Sr2RuMnO6 [I4/m]
functional: PBE+U
maximum local spin moment: 3.850 μB

triclinic Mn4Al11, +3.6% (100) biaxial strain
functional: r2SCAN
maximum local spin moment: 2.844 μB

SrFe5O8 [P4/m]
functional: PBE+U
maximum local spin moment: 4.160 μB

thortveitite-type manganese(II) pyrovanadate, +1% (100) biaxial strain
functional: r2SCAN
maximum local spin moment: 4.369 μB
total energy per atom referenced to zero strain: 1.207 meV/atom
mean in-plane stress (negative in compression): 1.656 GPa
measured: unstrained Mn2V2O7 (alpha, triclinic, P-1): ordered moment 5.19 μB (single crystal, for Mn, 4 K, single-crystal neutron diffraction refinement)

Sr2Ca2Mn2O7 [P21/c]
functional: r2SCAN
maximum local spin moment: 3.650 μB

K2B2VO6 [R-3m]
functional: PBE+U
maximum local spin moment: 1.050 μB

NaMnBi [P4/nmm]
functional: vdW-DF-cx
maximum local spin moment: 4.161 μB
measured: ordered moment 4.58 μB (PbFCl type, for Mn, extrapolated to 0 K)

CsV2PtAu [P21/c]
functional: PBE
maximum local spin moment: 2.300 μB

KBiMnO4 [Pna2_1]
functional: r2SCAN
maximum local spin moment: 2.750 μB

Li3CoAs2O8 [P21/c]
functional: PBE+U
maximum local spin moment: 1.960 μB

K2VF6 [Cmcm]
functional: PBE+U
maximum local spin moment: 0.980 μB

H4CoO2Cl2 [C2/m]
functional: PBE
maximum local spin moment: 2.506 μB
measured: ordered moment 3.3 μB (for Co)

Na2FeO3 [Cmc2_1]
functional: LDA
maximum local spin moment: 2.320 μB

Li4Co3OF8 [Cm]
functional: r²SCAN+rVV10
maximum local spin moment: 2.626 μB

manganese thiophosphate (MnPS3), free-standing 2D crystal, at the lattice parameters of MnPSe3
functional: PBE
maximum local spin moment: 4.316 μB

Fe4B6O15 [R3]
functional: PBE+U
maximum local spin moment: 4.340 μB